Calculated properties

RuSeTe (#198) was studied in HSE06, where its calculated energy band gap equals 1.23 eV.
A sheet of HfS2 (R-3m) (2 layers) was studied in GW (G0W0@HSE06), where its calculated energy band gap equals 2.62 eV. Measurements on bulk HfS2 (1T, CdI2-type, P-3m1) find a band gap of 1.99 eV (300 K, optical absorption).
Within HISS, the (110) surface of ThSi2-type YSi2 (#141) (11.1 Å slab) is found to have a calculated energy band gap of 0.00 eV. As measured, bulk YSi2 (phase not stated) has a band gap of 0 eV (metallic, no gap).
Within HSE06, the (110) surface of Li2MgIn (#225) (14.1 Å slab) is found to have a calculated energy band gap of 0.00 eV.
A (001) slab of PbF3 (roughly 9 Å in thickness, outermost F sites occupied by Cl) was studied in HISS, where its calculated energy band gap equals 3.82 eV.
Within PBEsol, the (10-11) surface of IrPt (#166) (4.7 Å slab) is found to have a calculated energy band gap of 0.00 eV.
Within HSE06, Y3NiGa3Sn2 (#189) is found to have a calculated energy band gap of 0.00 eV.
The (100) surface of ScTaGa (#129) (9.7 Å slab) was studied in r2SCAN+D3(BJ)-ATM, where its calculated energy band gap equals 0.00 eV.
Within optB88-vdW, the (10-10) surface of Ti4Ir3 (P63/m) (12.9 Å film) is found to have a calculated energy band gap of 0.00 eV.
SrZrAs2O8 (#12) was studied in PBE0-1/3, where its calculated energy band gap equals 7.22 eV.
Within PBEsol, the (001) surface of Au12Ge (Im-3) (11.5 Å film) is found to have a calculated energy band gap of 0.00 eV.
IrNiSn4 (#123) was studied in HSE06, where its calculated energy band gap equals 0.00 eV.